{"compound": "Ag2CuAl", "space_group": "Cm", "method": "LDA", "remark": "doubtful: it includes the strain energy of another functional's geometry", "ΔHf [eV atom⁻¹]": -0.07}
{"compound": "AlInNSb", "space_group": "R3m", "system": "In_Al⁰ defect, 28-atom cell", "method": "LDA", "D(E) averaged from about 0.4 eV below to about 0.4 eV above EF [states/eV per atom]": 0.242}
{"compound": "CuAu-ordered InGaP2", "space_group": "P-4m2", "system": "Pb substituting for In, 1 in 8", "method": "PBEsol", "length of lattice vector a [angstrom]": 4.003, "c-axis lattice parameter [angstrom]": 5.735, "avg. dopant–NN distance (4 neighbors) [angstrom]": 2.662, "relative change in mean atomic volume [%]": 1.499}
{"compound": "C₆GeSi₅", "space_group": "P3m1", "system": "N_C defect (site 6 of 6), 1 in 24", "method": "PBEsol0", "computed maximum gap around the Fermi energy [eV]": 1.944, "computed HOMO-LUMO gap [eV]": 0.000}
{"compound": "CuNa₂O₂(010) surface", "space_group": "Immm", "system": "9.1 Å film", "method": "PBEsol", "electron work function [eV]": 3.11}
{"compound": "GeO₈Sn₃", "space_group": "Immm", "system": "Ga_Sn defect (site 2 of 2), 1 in 6", "method": "LDA", "remark": "doubtful", "total magnetic moment per cell [μ_B]": 0.151, "maximum local spin moment [μ_B]": 0.023}
{"compound": "CSi₅(100) surface", "space_group": "I4̄m2", "system": "7.1 Å film, hydrogen-capped", "method": "r2SCAN", "surface formation energy with respect to the bulk and H₂ molecules [J m⁻²]": -0.355}
{"compound": "Cd2SeTe", "space_group": "P3m1", "system": "(11-20) surface, 4.5 Å film", "method": "r2SCAN", "ionization potential (IP) [eV]": 5.98}
{"compound": "FePTa(001) surface", "space_group": "Pnma", "system": "13.7 Å film", "method": "LDA", "remark": "doubtful", "D(E) averaged from about 0.2 eV below to about 0.2 eV above EF [states/eV per atom]": 0.720}
{"compound": "Cr₂Se₆SiSn", "system": "two-dimensional crystal", "method": "HSE06", "maximum local spin moment [μ_B]": 3.277}
{"compound": "Nb₂OSi", "space_group": "C2", "method": "PBEsol", "D_calc [g cm⁻³]": 7.037, "mean distance to the closest neighbouring atom [angstrom]": 2.329, "average distance between Si and its 6 nearest neighbours [angstrom]": 2.562}
{"compound": "AlIn3Sb4", "space_group": "P-43m", "method": "MACE-MPA-0 (machine-learned potential)", "ΔHf [eV atom⁻¹]": -0.13}
{"compound": "F₃Li₂Na", "space_group": "P2₁/m", "system": "Pb_Na defect, 1 in 4", "method": "revPBE", "computed maximum gap around the Fermi energy [eV]": 4.348, "computed HOMO-LUMO gap [eV]": 0.000}
{"compound": "SnSiC2", "space_group": "P-4m2", "method": "PBEsol", "V/N [Å^3/atom]": 13.1}
{"compound": "C54 TiSi2", "space_group": "Fddd", "experimental value": "formation enthalpy = -170 kJ/mol (give or take 0.029, by high-temperature calorimetry)", "method": "PET-MAD-S 1.6 (machine-learned potential)", "ΔHf [eV atom⁻¹]": -0.53}
{"compound": "S₃Sb₄Te₃", "space_group": "Cm", "system": "two-dimensional crystal, 2 layers", "method": "PBE+D3(BJ)", "computed minimum direct band gap [eV]": 0.333}
{"compound": "LaLuO₃(010) surface", "space_group": "P2₁/m", "system": "7.5 Å film", "method": "PBE", "remark": "doubtful: the cells may differ in a second way, such as a distortion that only some of them made, so their differences needn't come from the stated change", "electron affinity χ [eV]": 1.46}
{"compound": "zinc-blende GaSb", "space_group": "F-43m", "method": "PBE+D3(BJ)", "V/N [Å^3/atom]": 29.1}
{"compound": "SiTi(010) surface", "space_group": "Cmmm", "system": "4.1 Å film", "method": "PBEsol", "D(E) averaged from about 0.2 eV below to about 0.2 eV above EF [states/eV per atom]": 0.533}
{"compound": "Pb₂S₃Se₃Sn₄", "space_group": "Pm", "system": "Sn_Pb⁰ defect (next to 4 S and 2 Se), 24-atom cell", "method": "PBEsol", "average displacement of first-nearest-neighbor atoms away from the defect site [angstrom]": -0.051, "displacement d_max of the most displaced host atom [angstrom]": 0.103}
{"compound": "delta′-NTi₂", "space_group": "I4₁/amd", "experimental value": "NTi2 (P42/mnm): formation enthalpy = -397.4 kJ/mol (handbook value quoted as experimental)", "method": "PBE", "remark": "doubtful: it includes the strain energy of another functional's geometry", "ΔHf [eV atom⁻¹]": -1.32}
{"compound": "rock-salt LaP", "space_group": "Fm3̄m", "experimental value": "volume = 27.34 Å³/atom (diffraction)", "method": "MACE-MPA-0 (machine-learned potential)", "V/N [Å^3/atom]": 27.8}
{"compound": "tetragonal Si₂W(110) surface", "space_group": "I4/mmm", "system": "6.9 Å film", "method": "PBE", "D(E) averaged from about 0.2 eV below to about 0.2 eV above EF [states/eV per atom]": 0.717}
{"compound": "AuIn4", "space_group": "I4/mmm", "system": "neutral In vacancy (12-fold site), 25-atom cell", "method": "r2SCAN", "average displacement of first-nearest-neighbor atoms away from the defect site [angstrom]": -0.095, "displacement d_max of the most displaced host atom [angstrom]": 0.212}